| Formula | Space group | System | Functional | Remark | Result | experimental value |
|---|---|---|---|---|---|---|
| Cu2HgSiSSe3 | Cm | - | mBJ | - | hole mass (harmonic mean over directions) 0.454 m_e | - |
| TiMo5 | P2/m | - | r2SCAN+SOC | - | density of states within about 0.4 eV of the Fermi level 0.497 states/eV per atom | - |
| Ca2MgO3 | No. 164 | - | DFT-HSE06 | without LO-TO splitting | highest zone-center phonon 574 cm⁻¹ | - |
| Al4PtRh3 | No. 47 | at 6 GPa | DFT-r2SCAN | - | lowest optical phonon at the zone centre (negative if imaginary) 102.6 cm⁻¹ | - |
| NbRu3 | P63/mmc | - | DFT-HSE06 | - | density of states within about 0.2 eV of the Fermi level 0.835 states/eV per atom | - |
| AsF6InV | No. 143 | - | DFT-PBEsol | - | shear modulus (Hill average) 5.91 GPa; Young's modulus (Hill average) 15.18 GPa; elastic constant C11 48.07 GPa; elastic constant C12 25.39 GPa; elastic constant C13 3.83 GPa; elastic constant C33 4.85 GPa | - |
| Ba2SrTi3O9 | P3m1 | - | DFT-PBEsol | - | lattice constant a 5.592 Å; lattice constant c 6.861 Å; density 5.809 g/cm³; mean distance to the nearest neighbour 2.058 Å | - |
| Bi2CaO3S | No. 8 | - | DFT (LDA) | - | highest zone-centre vibration of the computed cell 469.6 cm⁻¹ | - |
| pyrochlore Lu2O7V2 | - | at 3 GPa | DFT-r2SCAN | - | magnetic moment 0.18 μB per atom | Lu2O7V2 (Fd-3m): net moment = 0.176 μB/atom (at 5 K, by magnetisation measurements, on a polycrystal) |
| As3AuO8 | No. 12 | - | HSE12s | - | electron effective mass 0.49 electron masses | - |
| Ba2O9Sc4Sr | No. 166 | - | DFT-PBEsol | doubtful | electron effective mass 0.65 electron masses | - |
| ordered Cd0.2Zn0.8Se | No. 119 | on the lattice of MgZn4Se5 | DFT-HSE06 | without LO-TO splitting | highest zone-center phonon 241 cm⁻¹ | - |